CdPSe3, sheet, +4% biaxial strain in its plane
functional: PBEsol
minimum optical phonon frequency ω_min at the Γ point (imaginary modes negative): 18.82 cm-1

rock-salt barium telluride, +3.6% strain along the [001] axis, no transverse cell relaxation
functional: GW (G0W0@PBE)
calculated band gap: 2.55 eV

SrCaNi4As4 (C2/m)
functional: PBEsol
DOS within ~0.2 eV of EF: 0.508 states/eV per atom

PbSnCl4 (P4/nmm)
functional: r²SCAN+rVV10
V/N: 25.9 Å³ per atom

Fe3Co2Pd (P-3m1)
functional: r2SCAN
V/N: 12.3 Å³ per atom

alpha-Zr (P63/mmc), +1.12% shear strain between [0001] and [1-100]
functional: PBE
DOS within ~0.2 eV of EF: 1.028 states/eV per atom
average vF: 3.225 10⁵ m/s
total energy per atom referenced to zero strain: 0.230 meV atom⁻¹
shear stress: 0.289 GPa

tantalum(IV) sulfide, free-standing 2D crystal, in-plane εxx = εyy = +2%
functional: PBE
remark: without LO-TO splitting
ω_max(Γ): 353 cm-1

NbPt₂Si₃ (Pmc2₁, no. 26)
functional: PBE
DOS within ~0.4 eV of EF: 0.298 states/eV per atom

Ag2Sn3 (P-3m1), -1% uniaxial strain along [11-20]
functional: PBE
calculated band gap: 0.00 eV

Re₂S₃Te (P3m1, no. 156)
functional: LDA
remark: doubtful: it includes the strain energy of another functional's geometry
E_f: -0.30 eV atom⁻¹

Mg₃La (Fm3̄m, no. 225)
functional: WC
DOS within ~0.2 eV of EF: 0.518 states/eV per atom
average vF: 5.395 10⁵ m/s

zinc-blende AlAs (F-43m), -0.5% biaxial strain in the (001) plane
functional: GFN1-xTB (tight binding)
minimum optical phonon frequency ω_min at the Γ point (imaginary modes negative): 339.7 cm-1

rock-salt gallium(III) nitride (Fm3̄m, no. 225), uniaxial strain ε = -0.8% along [111]
functional: GFN1-xTB (tight binding)
total energy per atom referenced to zero strain: 0.353 meV atom⁻¹
uniaxial stress (tension positive): -1.303 GPa

Sr₂ZrSnO₆ (I4/m, no. 87), +1.5% isotropic strain within the (001) plane
functional: rSCAN
remark: doubtful
mh* (harmonic average over directions): 2.120 mₑ

2H-germanium, [112̄0]–[0001] shear strain: +3.6%
functional: GFN1-xTB (tight binding)
remark: without LO-TO splitting
ω_max(Γ): 233 cm-1
measured: unstrained Ge (4-layer polytype, P63/mmc): highest zone-centre phonon = 299 cm⁻¹ (powder, Raman)

wurtzite gallium antimonide, uniaxial strain ε = -1.5% along [112̄0]
functional: SevenNet-0 (machine-learned potential)
V/N: 29.9 Å³ per atom

ZrMoSiGe (P4/mmm, no. 123)
functional: PW91
remark: doubtful: it includes the strain energy of another functional's geometry
E_f: -0.25 eV atom⁻¹

Rh3AgB4 (Pmm2), +1% uniaxial strain along [001]
functional: PET-OMAD-S (machine-learned potential)
remark: doubtful: it relaxed to a cell whose proportions differ from the given one's by over 8%
total energy per atom referenced to zero strain: 0.721 meV atom⁻¹
uniaxial stress (tension positive): 2.095 GPa

calcite-type indium orthoborate (R3̄c, no. 167)
functional: GW (G0W0@PBE)
calculated band gap: 4.89 eV
measured: band gap = 5.4 eV (powder)

zinc tin nitride (R3m, no. 160)
functional: PET-OMat-S (machine-learned potential)
V/N: 14.0 Å³ per atom

NdNi₃Sn₉ (R32, no. 155)
functional: PBE
V/N: 23.6 Å³ per atom

TiSiC₂ (P3m1, no. 156), +1% isotropic strain within the (0001) plane
functional: HSE06+D3(BJ)
calculated minimum direct band gap: 2.038 eV

copper aluminium diselenide (Amm2, no. 38), +2% isotropic strain within the (001) plane
functional: rev-vdW-DF2
V/N: 21.0 Å³ per atom
measured: unstrained CuAlSe2 (I-42d): volume = 21.54 Å³/atom (diffraction)

Hg2AsBr (P3m1)
functional: PET-OMat-S (machine-learned potential)
minimum optical phonon frequency ω_min at the Γ point (imaginary modes negative): 10.89 cm-1